First-principles data

PET-MAD-S 1.6 (machine-learned potential) run on Y3Ga2ScN6 in Cm finished: enthalpy of formation = -1.37 eV atom⁻¹
PBE+D3(BJ) run on wurtzite zinc telluride in P63mc finished: enthalpy of formation = -0.37 eV atom⁻¹; vs measured: ZnTe (zincblende, F-43m): formation enthalpy -119.2 kJ/mol, or -0.6177 eV/atom (298 K)
PBE+U run on TlCr2Mo4O17 in P-3m1 finished: enthalpy of formation = -1.85 eV atom⁻¹
SevenNet-0 (machine-learned potential) run on Ni4Re in I4/m finished: enthalpy of formation = -0.06 eV atom⁻¹
DFT (PBEsol) run on Fe3Si in Fm-3m finished: enthalpy of formation = -0.39 eV atom⁻¹; vs measured: formation enthalpy -103 kJ/mol (at 298 K, by metal solution calorimetry)
WC run on Ni3Pd3FeMn in P4mm (remark: doubtful: it includes the strain energy of another functional's geometry) finished: enthalpy of formation = -0.07 eV atom⁻¹
MACE-MPA-0 (machine-learned potential) run on TiLa2CaO6 in R-3 finished: enthalpy of formation = -3.43 eV atom⁻¹
LAK run on D022 titanium trialuminide in I4/mmm finished: enthalpy of formation = -0.43 eV atom⁻¹; vs measured: formation enthalpy -34 kcal/mol
DFT-LDA run on Al2InAsSb2 in Cm (remark: doubtful: it includes the strain energy of another functional's geometry) finished: enthalpy of formation = -0.19 eV atom⁻¹
DFT (PBEsol) run on ZnMnC2O6 in R-3 finished: enthalpy of formation = -1.49 eV atom⁻¹
DFT (PBEsol) run on InCuAg in P3m1 finished: enthalpy of formation = 0.10 eV atom⁻¹
DFT (PBE) run on Sn3Ti2O10 in P-421m finished: enthalpy of formation = -2.16 eV atom⁻¹
DFT (PBE) run on Zr2LaNaO6 in Amm2 finished: enthalpy of formation = -3.18 eV atom⁻¹
LAK run on NbRuSr2O6 in P4/mmm (remark: doubtful: it includes the strain energy of another functional's geometry) finished: enthalpy of formation = -2.67 eV atom⁻¹
DFT (PBEsol) run on H12CrAs4Cl2I in C2/m finished: enthalpy of formation = -0.12 eV atom⁻¹
r2SCAN meta-GGA run on AlCaLiP2 in Pmmm (remark: doubtful: it includes the strain energy of another functional's geometry) finished: enthalpy of formation = -0.32 eV atom⁻¹
DFT (PBEsol) run on NbAuNa2O4 in P-6m2 finished: enthalpy of formation = -1.59 eV atom⁻¹
LAK run on ordered ReS1.5Se0.5 in P3m1 (remark: doubtful: it includes the strain energy of another functional's geometry) finished: enthalpy of formation = -0.19 eV atom⁻¹
r2SCAN meta-GGA run on FeRe2B2 in P4/mbm finished: enthalpy of formation = -0.14 eV atom⁻¹
PET-OMat-S (machine-learned potential) run on Sn3C2Ge in Pm finished: enthalpy of formation = 0.70 eV atom⁻¹
PET-MAD-S 1.6 (machine-learned potential) run on Ga4NP3 in R3m finished: enthalpy of formation = -0.37 eV atom⁻¹
DFT (PBE) run on Bi2Ca2O5 in P21/c finished: enthalpy of formation = -1.98 eV atom⁻¹
vdW-DF-cx run on ordered Cd0.5Zn0.5Hf2O5 in Amm2 (remark: doubtful: it includes the strain energy of another functional's geometry) finished: enthalpy of formation = -3.08 eV atom⁻¹
DFT (PBEsol) run on HfFe2SrO6 in R32 finished: enthalpy of formation = -2.20 eV atom⁻¹
revTPSS run on Ge5C3 in P3m1 (remark: doubtful: it includes the strain energy of another functional's geometry) finished: enthalpy of formation = 1.04 eV atom⁻¹
r2SCAN meta-GGA run on ordered AlAs0.5Sb0.5 in R3m (remark: doubtful: it includes the strain energy of another functional's geometry) finished: enthalpy of formation = -0.40 eV atom⁻¹
DFT-LDA run on cubic perovskite cesium lead bromide finished: enthalpy of formation = -1.55 eV atom⁻¹
PET-OMAD-S (machine-learned potential) run on ordered Ga0.5In0.5As0.5Sb0.5 in R3m finished: enthalpy of formation = -0.09 eV atom⁻¹
MACE-MPA-0 (machine-learned potential) run on CoRu in R-3m finished: enthalpy of formation = 0.20 eV atom⁻¹
MACE-MPA-0 (machine-learned potential) run on BiTaO4 in Cmmm finished: enthalpy of formation = -2.29 eV atom⁻¹
PET-OMAD-S (machine-learned potential) run on ordered Hf0.5Zr0.5TaW in Pmma finished: enthalpy of formation = -0.05 eV atom⁻¹
DFT (PBE) run on ordered Cd0.8Zn0.2O in I4/m finished: enthalpy of formation = -1.05 eV atom⁻¹